DFT results

AlZn2MgCa (I-4m2, #119), ε_biax = +1.5% in the (001) plane
functional: DFT (PBEsol)
volume: 20.5 Å³ per atom

Co3SrO4 (P4/mmm, #123)
functional: SevenNet-l3i5 (machine-learned potential)
volume: 14.3 Å³ per atom

RbSbTe2 (R3m, #160)
functional: PET-OMat-S (machine-learned potential)
volume: 38.6 Å³ per atom

Ti2LiC (R3m, #160)
functional: DFT-LDA
volume: 14.4 Å³ per atom

WC-type NbN (P-6m2), -3% biaxial strain in the (10-10) plane
functional: DFT-LDA
volume: 10.3 Å³ per atom
expt.: unstrained NbN (P-6m2): volume 10.44 Å³/atom (diffraction)

Bi3Al2Ga3Sb2 (C2, #5)
functional: DFT (PBEsol)
volume: 30.6 Å³ per atom

PtRb2 (Fm-3m, #225)
functional: HSE06 hybrid DFT
volume: 42.3 Å³ per atom

SnHf3O8 (I-42m, #121), ε_biax = +3.6% in the (001) plane
functional: mBEEF
volume: 11.7 Å³ per atom